Computed values

formula, symmetry, functional, result, measured
barium chromate(V), No. 166, r²SCAN+U, local spin moment on Cr 0.77 μ_B, -
magnesium chromite, No. 63, DFT-LDA, lattice parameter a 2.733 Å; lattice constant b 9.409 Å; unit-cell parameter c 9.560 Å, "a = 2.851, b = 9.489, c = 9.679 Å (powder, X-ray diffraction, on the paper's own axes)"